DFT results

formula, symmetry, method, result, experiment
PtIn2, Fm-3m, HSE03+SOC, volume 21.9 Å³ per atom, volume 21.48 Å³/atom (diffraction)
Ta2NbC2, C2/c, PET-OMat-S (machine-learned potential), bulk modulus 231 GPa, -